Q: What does r2SCAN give for TiTa3S6 (space group P6322)?
A: The states at the Fermi level per eV per atom of its element (Ti 3d) is 0.55, the states at the Fermi level per eV per atom of its element (Ta 5d) is 0.047 and the states at the Fermi level per eV per atom of its element (S 3p) is 0.008.

Q: What does r2SCAN give for lanthanum tungsten oxide (La2WO6) (space group P2_1/c)?
A: The mean Bader basin volume (La) is 18.7 Å³, the mean Bader basin volume (W) is 8.4 Å³ and the mean Bader basin volume (O) is 15.2 Å³.

Task: estimate the r2SCAN result for the Mn-Co compound MnCo3 (space group I4/mmm).
Answer: net magnetic moment 2.27 μB/atom
Measurements on Co0.75Mn0.25 (alloy, Fm-3m) find a saturation moment per atom of 0.5 μB (magnetisation).

Q: What does r2SCAN give for the Ce-Y-Ru compound Ce2YRu2 (space group C2/c)?
A: The unscreened plasma energy of free electrons is 2.07 eV, the least unscreened plasma energy over polarisations is 1.85 eV, the lowest plasmon is 13.05 eV, the sunlight absorbed by an opaque piece is 45 %, the daylight through a 10 nm film is 19 % and the width of hyperbolic range is 0.00 eV.

Task: estimate the r2SCAN result for Sc6Sb2TeSe3 (space group C2/m).
Answer: interband ε2 (3 eV) 8.9 and interband ε2 (5 eV) 7.6

Task: estimate the r2SCAN result for Hf3Au2Al (space group Fd-3m).
Answer: quadrupole coupling size (Al) 1.43 MHz and highest NQR line (Al) 0.429 MHz

Task: estimate the r2SCAN result for sodium cerium thorium sulfide (Na4Ce3ThS8) (space group R-3m).
Answer: site moments (Ce) 1.08 μB and site moments (Th) 0.06 μB

Task: estimate the r2SCAN result for the La-V-Fe compound LaV2Fe9 (space group R-3m).
Answer: formation energy 0.07 eV/atom

Task: estimate the r2SCAN result for the Ba-Mg-Ag-Au compound BaMgAg2Au (space group Imm2).
Answer: plasma frequency 4.53 eV, rms Fermi velocity 6.28 ×10⁵ m/s, resistivity times mean free path 16.9 ×10⁻¹⁶ Ω m², lowest plasma frequency 4.32 eV, highest plasma frequency 4.79 eV and resistivity times mean free path along best axis 15.9 ×10⁻¹⁶ Ω m²

Task: estimate the r2SCAN+rVV10 result for sodium bismuth chromium selenide (Na3Bi2CrSe6) (space group C2/m).
Answer: mean Bader basin volume (Na) 9.7 Å³, mean Bader basin volume (Bi) 23.1 Å³, mean Bader basin volume (Cr) 11.3 Å³ and mean Bader basin volume (Se) 34.5 Å³

Q: What does r2SCAN+rVV10 give for CH2ClHgN5 (space group P2_1/c)?
A: The energy above hull is 268 meV/atom, the cohesive energy is 3.88 eV/atom, the density is 4.44 g/cm³ and the formation energy with spin-orbit coupling is -0.038 eV/atom.

Q: What does r2SCAN give for Zr2ON2 (space group P1)?
A: The bulk over shear modulus is 2.14, the longitudinal sound speed is 7.74 km/s, the transverse sound speed is 4.15 km/s, the mean sound speed is 4.64 km/s, the Debye temperature is 587 K and the minimum lattice thermal conductivity is 1.6 W/(m K).